Q: What does PBE+D3 give for magnesite (magnesium carbonate) (+2.4% uniaxial strain along [11-20])?
A: The mean atomic volume is 9.8 A^3/atom.
In the lab, unstrained MgCO3 (R-3c) shows a volume of 9.32 Å³/atom (diffraction).

Task: estimate the PET-OMAD-S (machine-learned potential) result for TaW (P4/nmm).
Answer: mean atomic volume 16.6 A^3/atom

Task: estimate the SevenNet-0 (machine-learned potential) result for Pb2SbF (P4/mmm).
Answer: mean atomic volume 28.4 A^3/atom

Task: estimate the DFT (PBEsol) result for Rb (rubidium) (Im-3m, cubic).
Answer: mean atomic volume 86.0 A^3/atom
As measured, it has a volume of 88.37 Å³/atom (77 K, diffraction).

Task: estimate the PBE+D3(BJ) result for BiSb3Te6 (R3m, rhombohedral) (+0.75% biaxial strain in the (0001) plane).
Answer: mean atomic volume 32.2 A^3/atom

Q: What does DFT (PBEsol) give for CsMgBr3 (cesium magnesium bromide) (P63/mmc, hexagonal)?
A: The mean atomic volume is 31.9 A^3/atom.

Q: What does DFT (PBEsol) give for TaFeGe (P-62m) (spins alternating (0001) planes)?
A: The mean atomic volume is 14.0 A^3/atom.

Task: estimate the r²SCAN+D3(BJ) result for TaNbMo2S8 (Pm, monoclinic) (-3.6% uniaxial strain along [010]).
Answer: mean atomic volume 18.1 A^3/atom

Q: What does PET-OMat-S (machine-learned potential) give for V4Co4N (Imm2, orthorhombic) (-2% uniaxial strain along [010])?
A: The mean atomic volume is 11.1 A^3/atom.

Q: What does DFT (PBE) give for Mg2Zn2S3Se (Amm2, orthorhombic) (+2% biaxial strain in the (100) plane)?
A: The mean atomic volume is 23.0 A^3/atom.

Task: estimate the DFT-LDA result for 3R-silver indium oxide.
Answer: mean atomic volume 14.2 A^3/atom
Measurements on it find a volume of 14.63 Å³/atom (diffraction).

Q: What does r2SCAN meta-GGA give for Ru3Co (P-6m2, hexagonal) (remark: doubtful)?
A: The mean atomic volume is 12.9 A^3/atom.

Task: estimate the DFT (PBE) result for B3As2Sb (Imm2, orthorhombic).
Answer: mean atomic volume 15.4 A^3/atom

Task: estimate the DFT-LDA result for MoVSn2Se8 (P2/m) (at 6 GPa).
Answer: mean atomic volume 20.4 A^3/atom

Q: What does DFT (PBE) give for SiPb (P63/mmc, hexagonal)?
A: The mean atomic volume is 25.6 A^3/atom.

Q: What does GFN1-xTB (tight binding) give for beta-silicon nitride (P63/m, hexagonal) (at 5 GPa)?
A: The mean atomic volume is 11.1 A^3/atom.
Measurements on Si3N4 (P63/m) at ambient pressure find a volume of 10.40 Å³/atom (295 K, diffraction).

Q: What does DFT (PBEsol) give for La3FeAl2O9 (P4/mmm, tetragonal) (-1% biaxial strain in the (110) plane)?
A: The mean atomic volume is 10.7 A^3/atom.

Q: What does DFT (PBEsol) give for ThTc2Si2 (I4/mmm, tetragonal) (-1.6% biaxial strain in the (001) plane)?
A: The mean atomic volume is 17.2 A^3/atom.

Task: estimate the BLYP result for NbCu (P-6m2, hexagonal).
Answer: mean atomic volume 16.1 A^3/atom

Task: estimate the PET-OMat-S (machine-learned potential) result for InGaAlSb3 (P3m1).
Answer: mean atomic volume 32.2 A^3/atom

Q: What does PET-MAD-S 1.6 (machine-learned potential) give for GaY5N6 (Amm2, orthorhombic)?
A: The mean atomic volume is 16.2 A^3/atom.

Q: What does DFT (PBEsol) give for HfPbO4 (P-4m2) (at 5 GPa)?
A: The mean atomic volume is 11.6 A^3/atom.

Q: What does PET-OMat-S (machine-learned potential) give for Y2O3 (yttrium oxide) (R-3c, rhombohedral) (-0.8% biaxial strain in the (11-20) plane)?
A: The mean atomic volume is 14.6 A^3/atom.
Experiment gives unstrained Y2O3 (Ia-3) a volume of 14.81 Å³/atom (diffraction).

Q: What does DFT (PBEsol) give for Cu3Sb2 (Pn-3m, cubic)?
A: The mean atomic volume is 20.5 A^3/atom.

Q: What does r2SCAN meta-GGA give for HfTaNb2C4 (Cmmm, orthorhombic)?
A: The mean atomic volume is 11.5 A^3/atom.

Task: estimate the DFT (PBEsol) result for MnRhGe (P-62m, hexagonal) (-1% uniaxial strain along [1-100]).
Answer: mean atomic volume 14.3 A^3/atom
In experiments on unstrained MnRhGe (Ima2), the volume is 14.71 Å³/atom (diffraction).

Task: estimate the PET-OMat-S (machine-learned potential) result for HgZnSnS4 (I-4) (-4.5% uniaxial strain along [110]).
Answer: mean atomic volume 24.9 A^3/atom

Task: estimate the DFT (PBEsol) result for A7 antimony.
Answer: mean atomic volume 29.6 A^3/atom
Experimentally, Sb (R-3m) has a volume of 30.21 Å³/atom (299 K, diffraction).

Task: estimate the MACE-MPA-0 (machine-learned potential) result for ScAs (scandium arsenide) (P63/mmc, hexagonal) (started as wurtzite).
Answer: mean atomic volume 25.8 A^3/atom
Experiment gives ScAs (Fm-3m) a volume of 20.39 Å³/atom (diffraction).

Task: estimate the MACE-MPA-0 (machine-learned potential) result for GeSb2Se2Te2 (R-3m) (at 2 GPa).
Answer: mean atomic volume 26.2 A^3/atom

Q: What does PBE+D3(BJ) give for orthorhombic bismuth sulfide (-1.2% biaxial strain in the (001) plane)?
A: The mean atomic volume is 23.9 A^3/atom.
In experiments on unstrained Bi2S3 (Pnma), the volume is 25.36 Å³/atom (diffraction).

Task: estimate the DFT (PBE) result for Hf2CoP2 (P63/mmc).
Answer: mean atomic volume 15.6 A^3/atom